Simulation summary

| compound | symmetry | system | functional | remark | ionization potential (IP) [eV] | lab value |
|---|---|---|---|---|---|---|
| W2MoS5Te | Cm, No. 8 | two-dimensional (2D) nanosheet, 1 layer thick | DFT (PBE) | doubtful | 5.74 | - |
| HfTiS2Se2 | Cm | sheet, 1 layer | PBE+D3(BJ) | - | 5.47 | - |
| M'-type YTaO4(010) surface | - | slab thickness = 5.4 Å | DFT (PBEsol) | - | 7.69 | - |
| PbSnSSe(11-20) surface | R3m, No. 160 | slab thickness = 6.3 Å | revTPSS | - | 4.19 | - |
| ordered Hf0.5Ti0.5O2(100) surface | C2/m, No. 12 | slab thickness = 15.0 Å | PW91 | - | 6.06 | - |
| In2GaAs3(11-20) surface | P3m1, No. 156 | slab thickness = 6.3 Å | optB88-vdW | - | 5.06 | - |
| 2H-SiC(10-10) surface | - | 10.7 Å slab, dangling bonds saturated with H | HSE06@PBE | - | 5.55 | - |
| MgZn3S3Se(11-20) surface | R3m, No. 160 | slab thickness = 7.9 Å | DFT (PBE) | - | 6.03 | - |
| Ge2N2O(010) surface | Cc, No. 9 | slab thickness = 10.8 Å | HSE06@PBE | - | 7.54 | - |
| LuGaO3(11-20) surface | R3c, No. 161 | slab thickness = 10.8 Å | r²SCAN+D3(BJ) | - | 6.86 | - |
| K4HfCS6(010) surface | Imm2, No. 44 | slab thickness = 17.0 Å | optB86b-vdW | - | 4.69 | - |
| Cs2SnI6(111) surface | Fm-3m, No. 225 | slab thickness = 7.0 Å | DFT (PBE) | - | 5.77 | Cs2SnI6 (Fm-3m): ionisation energy = 5.94 eV (powder, 300 K, UPS) |
| LaYO3(11-20) surface | P3m1, No. 156 | slab thickness = 7.6 Å | optB88-vdW | - | 4.39 | - |
| GaBP2(11-20) surface | P3m1, No. 156 | slab thickness = 8.8 Å | PBE+D3(BJ) | - | 4.98 | - |
| GaAl2PAs2 | P3m1 | (11-20) surface, 7.9 Å film | DFT (LDA) | - | 5.55 | - |
| MgCdZn2O4 | P3m1 | (11-20) surface, 5.0 Å film | DFT (PBEsol) | - | 5.86 | - |